Task: estimate the PET-OMat-S+D3(BJ) (machine-learned potential) result for chalcopyrite zinc tin antimonide.
Answer: mean atomic volume 31.4 Å³ per atom

Q: What does DFT (LDA) give for CuAgIn2Se4 (I-4)?
A: The shear modulus (VRH average) is 19.46 GPa, the aggregate Young's modulus Y (VRH) is 53.00 GPa, the enthalpy of mixing ΔH$_{mix}$ from the I$\bar{4}$2d end members CuInSe$_2$ and AgInSe$_2$ is 2.273 meV per atom, the polycrystalline Poisson's ratio ν (Hill average) is 0.362, the longitudinal sound velocity v$_l$ (polycrystalline) is 3.896 km/s and the polycrystalline shear wave velocity is 1.812 km/s.

Task: estimate the DFT (LDA) result for a sheet of VPBr (P63mc) (2 layers).
Answer: density of states within about 0.2 eV of the Fermi energy 0.977 states/eV per atom, spin polarization near the Fermi level -9.45 % and largest single-site spin moment (m$_{max}$) 0.263 μ_B

Task: estimate the MACE-MPA-0 (machine-learned potential) result for orthorhombic ZrBaGe$_2$ (Pmn2$_1$).
Answer: mean atomic volume 24.8 Å³ per atom

Task: estimate the DFT (r2SCAN) result for Hf substituting for Nb in Nb2AlC MAX phase (P63/mmc) (1 in 16).
Answer: density of states within about 0.4 eV of the Fermi energy 0.336 states/eV per atom

Task: estimate the DFT (LDA) result for a neutral lithium antisite on the yttrium site (Li$_{Y}$) in cubic YLi$_2$ (Fd$\bar{3}$m) (supercell size: 24 atoms, chemical potential limit: Y-rich).
Answer: ΔE$_f$ -0.13 eV

Q: What does PBE+D3 give for the (110) surface of 3C-SiC (F-43m) (10.8 Å film, hydrogen-capped)?
A: The electron affinity (EA) is 3.26 eV.

Task: estimate the DFT (r2SCAN) result for a neutral chromium-site vacancy (V$_{Cr}$) (site 1 of 2) in C14 Laves phase Cr$_2$Hf (36-atom simulation cell).
Answer: mean outward relaxation of the nearest neighbours around the defect -0.022 Å and maximum host-atom displacement 0.074 Å

Task: estimate the DFT-PBEsol result for orthorhombic TaSc$_2$LuO$_7$ (C222$_1$).
Answer: average distance from Sc to its 6 nearest neighbors 2.165 Å

Task: estimate the DFT-PBEsol result for tetragonal MoWGeSi$_3$ (P4mm).
Answer: mean atomic volume 13.7 Å³ per atom

Q: What does DFT (LDA) give for the (110) surface of NbCoPb (F-43m) (10.6 Å film) (remark: doubtful: the gap is so narrow that the bands may be crossed or inverted)?
A: The calculated minimum vertical band gap is 0.017 eV.

Q: What does HSE06@PBE give for a slab model of the (111) surface of calcium fluoride (approx. thickness 13 Å, Br instead of the outermost F)?
A: The calculated VBM–CBM gap is 5.41 eV.

Q: What does DFT-PBE give for the (100) monoclinic InAg surface (C2/m) (7.2 Å thick) (remark: doubtful)?
A: The density of states within about 0.2 eV of the Fermi energy is 0.477 states/eV per atom.

Q: What does AM05 give for a neutral S vacancy in SnS2 (I-42d) (30-atom cell, Sn-rich) (remark: doubtful: it includes the strain energy of another functional's geometry)?
A: The ΔE$_f$ is 0.61 eV.

Q: What does DFT-PBE give for rhombohedral MoTiC$_2$ (R$\bar{3}$m)?
A: The mean atomic volume is 10.2 Å³ per atom.

Task: estimate the DFT-PBEsol result for tetragonal In$_4$AuMn (I422).
Answer: mean atomic volume 21.1 Å³ per atom

Q: What does DFT-PBEsol give for trigonal Al$_2$CaSi$_2$ (P$\bar{3}$m1)?
A: The density of states within about 0.2 eV of the Fermi energy is 0.147 states/eV per atom.

In experiments on the (110) surface of InSb (F-43m), the electron affinity is 4.59 eV (single crystal, (110) face, photoelectric threshold minus gap).
Task: estimate the LAK result for the (110) indium antimonide surface (11.5 Å thick).
Answer: electron affinity (EA) 3.81 eV

Q: What does DFT (r2SCAN) give for monoclinic Al$_6$P$_2$SbAs$_3$ (Cm)?
A: The ΔE$_f$ is -0.57 eV atom⁻¹.

Q: What does PBE+D3(BJ) give for the (11-20) surface of SnGe3 (R3m) (8.3 Å film, hydrogen-capped)?
A: The valence band maximum below the vacuum level is 4.35 eV.

Task: estimate the DFT-PBEsol result for a neutral zinc antisite on the aluminum site (Zn$_{Al}$) in cubic Al$_4$ZnMgO$_8$ (F$\bar{4}$3m) (28-atom simulation cell) (remark: doubtful: the moment doesn't fit the electron count, so bands are partly filled on this k-mesh).
Answer: net spin magnetic moment per cell 0.874 μ_B and largest single-site spin moment (m$_{max}$) 0.123 μ_B

Q: What does PET-OMat-S (machine-learned potential) give for substitutional antimony on the selenium site (Sb$_{Se}$) in tetragonal GaAlCu$_2$Se$_4$ (I$\bar{4}$) (1 out of 16)?
A: The substitution energy is 1.68 eV.

Task: estimate the MACE-MPA-0+D3(BJ) (machine-learned potential) result for Ta2As3P (Cm).
Answer: mean atomic volume 17.2 Å³ per atom

Q: What does vdW-DF-C09 give for the (100) orthorhombic ordered PtGe$_{0.5}$Si$_{0.5}$ surface (Pmma) (9.8 Å thick)?
A: The WF is 4.86 eV.

Q: What does PBE+D3(BJ) give for trigonal titanium disulfide (P$\bar{3}$m1)?
A: The Fermi-surface average of v$_F$ is 3.330 10⁵ m/s.

Task: estimate the r²SCAN+D3(BJ)-ATM result for a two-dimensional (2D) nanosheet of monoclinic Zr$_2$S$_2$SeTe (Pm) (3-layer).
Answer: valence band maximum below the vacuum level 5.30 eV

Q: What does B3LYP give for beta-germanium nitride (P6$_3$/m)?
A: The calculated VBM–CBM gap is 3.99 eV.

Q: What does DFT-PBEsol give for the (100) tetragonal Al$_4$Sr surface (I4/mmm) (6.6 Å thick)?
A: The avg. NN distance r$_{NN}$ is 2.803 Å, the slab thickness between the outermost nuclei is 4.721 Å and the shortest interatomic contact is 2.612 Å.

Task: estimate the DFT-PBEsol result for a neutral Cd-on-As antisite in CdAs2 (I4122) (24-atom cell, As-rich).
Answer: ΔE$_f$ 1.76 eV

As measured, bulk AlP (F-43m) has a smallest direct gap of 3.62 eV (experimental value from Madelung's handbook).
Task: estimate the r²SCAN0 result for the (110) B3 aluminum phosphide surface (3.9 Å thick).
Answer: calculated minimum vertical band gap 4.155 eV

Q: What does PET-MAD-S 1.6 (machine-learned potential) give for monoclinic BiLuLi$_2$S$_4$ (C2/m)?
A: The lowest Γ-point phonon frequency excluding acoustic modes (imaginary reported as negative) is 61.30 cm^-1.

Task: estimate the DFT (LDA) result for monoclinic SnZrS$_4$ (P2/m).
Answer: calculated occupied-unoccupied gap 0.000 eV